DFT results

We ran DFT (r2SCAN) on SrZnIn2Sn (space group I4mm) and found that its average volume per atom is 26.6 Å3/atom.
When LiMnBr4 (space group P2/m) is calculated with r2SCAN+U+rVV10, the average volume per atom is 25.1 Å3/atom.
When Mg2Ni3Ge2 (space group Pmma) is calculated with DFT (r2SCAN), the average volume per atom is 14.8 Å3/atom.
We ran r2SCAN+rVV10 on NbVSe5 (space group P21/m) and found that its average volume per atom is 21.7 Å3/atom.
We ran r2SCAN+U on RbCe2Br6 (space group C2/c) and found that its average volume per atom is 40.7 Å3/atom.
We ran DFT (r2SCAN) on ZrNiRhPt (space group Pmmm) and found that its average volume per atom is 14.8 Å3/atom.
We ran DFT (r2SCAN) on K2NaV5O14·5H2O (space group P-1) and found that its average volume per atom is 11.4 Å3/atom. Measurements on it find a volume of 11.23 Å³/atom (293 K, diffraction).
When Ti3SiCN (space group P-3m1) is calculated with DFT (r2SCAN), the average volume per atom is 11.6 Å3/atom.